We ran r2SCAN+U on orthorhombic MgMn2MoO6 (space group #73) and found that its cell volume per atom is 11 Å3/atom.
We ran r2SCAN0 on Na2BeCl4 (space group Pnma) and found that its cell volume per atom is 23 Å3/atom.
We ran rev-vdW-DF2 on monoclinic Cs2BaTiSe5 (space group #4) and found that its cell volume per atom is 32 Å3/atom.
We ran DFT-r2SCAN on Nb4VN6 (space group P-6c2) and found that its cell volume per atom is 11 Å3/atom.
When monoclinic TlCaF5 (space group #15) is calculated with r2SCAN+rVV10, the cell volume per atom is 17 Å3/atom.
When orthorhombic Tl2Hg3Te4 (space group #26) is calculated with r2SCAN+rVV10, the cell volume per atom is 32 Å3/atom. Experiment gives Tl2Hg3Te4 (C2/c) a volume of 31.42 Å³/atom (293 K, diffraction).
When Y4Si7 (space group C2) (no spin) is calculated with DFT-r2SCAN, the cell volume per atom is 20 Å3/atom.
When orthorhombic NiCu6Sn (space group #59) is calculated with DFT-r2SCAN, the cell volume per atom is 13 Å3/atom.
When trigonal Nb2MnH2 (space group #147) is calculated with r2SCAN+rVV10, the cell volume per atom is 11 Å3/atom.
We ran r2SCAN+U on Cu2FeAlO5 (space group P2/c) and found that its cell volume per atom is 10 Å3/atom.
We ran DFT-r2SCAN on Ir2SiO7 (space group P21) and found that its cell volume per atom is 12 Å3/atom.
We ran DFT-r2SCAN on orthorhombic HfTa3Sn4 (space group #69) and found that its cell volume per atom is 21 Å3/atom.
When triclinic EuPtTiTe5 (space group #2) is calculated with DFT-r2SCAN, the cell volume per atom is 32 Å3/atom.
We ran DFT-r2SCAN on orthorhombic Ti2RhCu2Ge2Si2 (space group #59) and found that its cell volume per atom is 15 Å3/atom.
When Fe3Ge (space group I4/mmm) is calculated with DFT-r2SCAN, the cell volume per atom is 12 Å3/atom. In experiments on Fe3Ge (P63/mmc), the volume is 12.21 Å³/atom (diffraction).
When orthorhombic Bi2CrSbS6 (space group #31) is calculated with r2SCAN+rVV10, the cell volume per atom is 24 Å3/atom.